Computed values

According to DFT-HSE06, rhombohedral perovskite lanthanum orthochromite has a calculated energy band gap of 4.40 eV. As measured, LaCrO3 (Pnma) has a band gap of 3.21 eV (powder).
At the DFT-PBEsol level, PbSn₄S₅ (I4/mmm) shows a lattice parameter along the a axis of 4.081 Å, a c lattice constant of 28.87 Å, a mass per unit volume of 5.817 g cm⁻³, an avg. NN distance r_NN of 2.841 Å, a shortest S–X distance (X in the first shell) of 2.822 Å and a longest S bond length in the first coordination shell of 2.958 Å. When PbSn4S5 (montesite) is measured, the density is 5.66 g/cm³ (natural, massive; species status uncertain).
At the DFT-PBE level, Zn₂Si₂S₃Te₃ (C2/m) (+3% [001]/[010] shear strain) shows an electronic density of states near the Fermi level (within about 0.2 eV) of 0.287 states/eV per atom, an E(ε) − E(0) of 1.071 meV per atom and a shear component of the stress tensor of 0.491 GPa.
At the MACE-MPA-0+D3(BJ) (machine-learned potential) level, K₂Hg₂AsSb (P-6m2) shows a wavenumber of the lowest-lying optical phonon at the Brillouin zone centre (negative if imaginary) of -26.92 cm⁻¹.
According to PET-OMAD-S (machine-learned potential), CdHgZn₂Te₄ (P3m1) (remark: without LO-TO splitting) has a highest-frequency Γ mode without LO–TO splitting of 184 cm⁻¹.
According to PET-OMAD-S+D3(BJ) (machine-learned potential), BeSbSe₃ (R-3) has an elastic constant C44 of 10.15 GPa and a Poisson's ratio (Voigt–Reuss–Hill average) of 0.325.
At the r²SCAN+rVV10 level, MoTe₄Br (P-1) (P = 2 GPa) shows an effective mass of electrons of 0.37 m_0.
According to GLLB-SC, SnZr₃SSe₇ (P3m1) has a hole effective mass (harmonic mean over directions) of 0.344 m_0.
According to MACE-MPA-0 (machine-learned potential), InAlO3 (R3m) has an elastic constant C44 of 102.5 GPa, a Poisson's ratio (Voigt–Reuss–Hill average) of 0.297, a polycrystalline longitudinal sound velocity of 7.186 km s⁻¹, a polycrystalline transverse sound velocity of 3.860 km s⁻¹ and an elastic Debye temperature θ_D of 573.1 K.
According to HSE06@PBE, alpha-trisilicon tetranitride (P31c) ((0001) biaxial strain, ε = +1%) has a calculated lowest direct band-gap energy E_dir of 5.956 eV. Measurements on unstrained Si3N4 (P31c) find an optical gap of 5.6 eV (powder, diffuse reflectance edge).
At the PET-MAD-S 1.6 (machine-learned potential) level, Ta₃WC₄ (C2/m) (ordering with C2/m symmetry, 46% of pairs unlike) shows a configurational energy relative to the ordered C2/m structure containing 42% unlike pairs of 2.827 meV per atom.
At the HSE06@PBE level, bixbyite In2O3 (Ia-3) shows a calculated energy band gap of 2.50 eV. As measured, it has a band gap of 2.7 eV.